Simulation summary

GeBi3SbTe7 [No. 156], -3% (0001) biaxial strain; rev-vdW-DF2; lattice parameter a 4.236 Å; lattice parameter c 24.73 Å; crystal density 7.405 g/cm³; mean nearest-neighbour distance 3.035 Å; d_min(Bi–first shell) 3.050 Å; longest center-to-vertex distance in the Bi coordination polyhedron 3.255 Å
stishovite (SiO2), pressurized to 2 GPa; LDA; computed minimum vertical band gap 5.786 eV [lab value: SiO2 (P42/mnm) at ambient pressure: optical gap 8.75 eV (single crystal, 290 K, optical absorption threshold)]
ZrHfSe4 [No. 115]; HSE06@PBE; computed minimum vertical band gap 1.252 eV
RbSn2AsBr2 [No. 187]; r2SCAN; lowest ω_opt(Γ) (< 0 if imaginary) 38.87 cm-1
SnGeSe2 [No. 26]; HSE06; computed bandgap 1.20 eV
RhCo3 [Pmm2], -1.5% uniaxial strain along [001]; PBE; electronic density of states near the Fermi level (within about 0.2 eV) 1.057 states/eV per atom; average Fermi velocity 2.879 10⁵ m/s; DOS spin polarization near E_F -37.96 %; maximum spin magnetic moment on a single atom 1.788 Bohr magnetons; strain energy 2.402 meV/atom; σ (uniaxial, tension positive) -4.232 GPa
HfPtSe4 [No. 10], (100) plane strained biaxially by -3.6%, remaining dimensions unchanged; r2SCAN+rVV10; computed bandgap 0.00 eV
MnPtPdNi [No. 47]; r2SCAN; net spin moment 1.31 μB per atom
ZrTiSe4, sheet, +0.8% biaxial strain in its plane; PBE; lowest ω_opt(Γ) (< 0 if imaginary) -95.03 cm-1
Zr4O7S [No. 25]; PBEsol; computed minimum vertical band gap 1.730 eV
Bi2Te2Se [R-3m]; HSEsol; computed bandgap 0.32 eV [lab value: band gap 0.3 eV (n-type)]
Pb2CGe [No. 160]; PBE; total DOS at the Fermi energy 0.294 states/eV per atom; G_Hill 20.68 GPa; Hill-averaged Young's modulus 54.15 GPa; second-order elastic constant C11 74.99 GPa; second-order elastic constant C12 34.64 GPa; second-order elastic constant C13 29.74 GPa
Mg3ZnO4 [No. 166], uniaxial ε_[11-20] = +1%, ε_⊥ = 0; PBE (remark: without LO-TO splitting); maximum zone-center phonon frequency (no LO-TO splitting) 622 cm-1
Sr3VRhO6 [No. 167]; PBE+U; maximum spin magnetic moment on a single atom 1.880 Bohr magnetons
C1b NiMnSb; LDA; atomic volume 15.8 Å³/atom [lab value: volume 17.29 Å³/atom (diffraction)]
ZrS2 [I41/amd]; GFN1-xTB (tight binding) (remark: doubtful: it relaxed to a cell whose proportions differ from the given one's by over 8%); ΔE relative to P42/nmc -16.73 meV/atom